| Formula | Symmetry | System | Functional | Remark | Result | lab value |
|---|---|---|---|---|---|---|
| MgCd$_{4}$Zn$_{2}$Te$_{7}$ | No. 44 | - | r2SCAN | - | hole mass (harmonic mean over directions) 0.267 m_e | - |
| delta-GaSe | - | - | PET-OMAD-S+D3(BJ) (machine-learned potential) | - | volume 22.9 Å³/atom | volume 24.41 Å³/atom (diffraction) |
| Fe$_{5}$Pt$_{6}$Pd | No. 65 | FM state | GAM | - | magnetic moment 1.53 μB/atom | - |
| Ge$_{2}$In$_{2}$S$_{5}$ | No. 164 | - | rev-vdW-DF2 | - | volume 21.4 Å³/atom | - |
| GaSb$_{3}$S$_{3}$Te$_{3}$ | No. 6 | -0.5% axial strain in the [010] direction | PET-OMat-S+D3(BJ) (machine-learned potential) | - | volume 26.5 Å³/atom | - |
| CuMn2InTe4 | I-42m | - | r²SCANh | - | magnetic moment 0.00 μB/atom | - |
| CsYbBr3 | Pm-3m | - | r2SCAN | - | longitudinal speed of sound in a polycrystal 3.004 km/s; transverse speed of sound in a polycrystal 1.713 km/s; elastic Debye temperature 171.7 K | - |
| Pd$_{2}$CuAuZn | No. 63 | - | HSE06 | - | theoretical band gap 0.00 eV | - |
| RhCu$_{3}$ | No. 139 | - | PBEsol | - | theoretical band gap 0.00 eV | - |
| Cu5Ge | C2/m | - | r2SCAN | - | shortest distance from Cu to its first shell of neighbours 2.505 Å; longest distance from Cu to its first shell of neighbours 2.616 Å | - |
| Ir2NiCu2Al5 | Cm | +1.5% biaxial strain in the (010) plane | r2SCAN | - | volume 14.6 Å³/atom | - |
| Y$_{5}$ScZn$_{6}$ | No. 71 | - | PBEsol | - | density of states within about 0.4 eV of the Fermi level 0.896 states/eV per atom | - |
| ordered Hf$_{1.5}$Ti$_{0.5}$Ru | No. 38 | - | rMS-RPBEl | - | density of states within about 0.2 eV of the Fermi level 0.945 states/eV per atom | - |
| RuCo3Al4 | P4/mmm | - | HSE06 | - | density of states within about 0.2 eV of the Fermi level 0.151 states/eV per atom | - |
| BaNiBiO$_{6}$ | No. 149 | - | r2SCAN | - | magnetic moment 0.11 μB/atom | - |
| TiSOCl6 | P-1 | - | rev-vdW-DF2 | - | theoretical band gap 2.32 eV | - |
| Au$_{3}$PSe$_{4}$ | No. 31 | - | r2SCAN | - | volume 24.7 Å³/atom | - |
| C$_{17}$H$_{22}$B$_{10}$ | No. 2 | 1 GPa | LDA | doubtful | hole mass (harmonic mean over directions) 3.272 m_e | - |
| Ruddlesden-Popper Sr2SnO4 | I4/mmm | -3% uniaxial strain along [110] | HSE06+BSE | - | refractive index at 589 nm with excitons 2.019 | - |
| ZrPtSi | No. 189 | - | SevenNet-l3i5 (machine-learned potential) | - | shear modulus (Hill average) 61.76 GPa; Young's modulus (Hill average) 166.8 GPa; elastic constant C11 267.2 GPa; elastic constant C12 148.0 GPa; elastic constant C13 148.6 GPa; elastic constant C33 244.6 GPa | - |
| TaPd$_{3}$ | No. 59 | - | HISS | - | volume 15.1 Å³/atom | TaPd3 (I4/mmm): volume 15.01 Å³/atom (diffraction) |
| CoNi$_{3}$Ge$_{2}$ | No. 99 | (001) in-plane biaxial strain of +0.8% | LAK | - | volume 12.6 Å³/atom | - |
| SiP$_{2}$O$_{7}$ | No. 176 | - | LDA | - | hole mass (harmonic mean over directions) 1.848 m_e | - |
| InBSb$_{2}$ | No. 156 | - | PET-OMat-S (machine-learned potential) | - | elastic constant C11 68.24 GPa; elastic constant C12 12.52 GPa; elastic constant C13 26.35 GPa; elastic constant C33 89.45 GPa; elastic constant C44 -23.48 GPa | - |
| Mg$_{2}$Pd$_{5}$Ag$_{3}$Au$_{2}$ | No. 8 | 5 GPa | WC | - | volume 15.4 Å³/atom | - |
| ordered Ba$_{0.5}$Sr$_{0.5}$Ga | No. 5 | - | PBEsol | - | formation energy -0.39 eV/atom | - |
| BaAgN | No. 15 | -1.2% axial strain in the [010] direction | PBEsol | - | volume 21.9 Å³/atom | - |
| WCo3Si5 | I-4m2 | +1.6% biaxial strain in the (001) plane | HISS+SOC | - | theoretical band gap 0.00 eV | - |
| Sc2InS | P63/mmc | - | r2SCAN | - | volume 21.0 Å³/atom | - |
| In$_{4}$C$_{3}$ | No. 166 | +3% axial strain in the [11$\bar{2}$0] direction | PET-MAD-S 1.6 (machine-learned potential) | - | volume 17.2 Å³/atom | - |
| Zr$_{3}$Nb$_{3}$Ir$_{2}$ | No. 25 | - | r²SCAN-L | - | formation energy -0.43 eV/atom | - |
| PbHfSiO$_{5}$ | No. 15 | (100) in-plane biaxial strain of +1.5% | r2SCAN | - | volume 13.9 Å³/atom | - |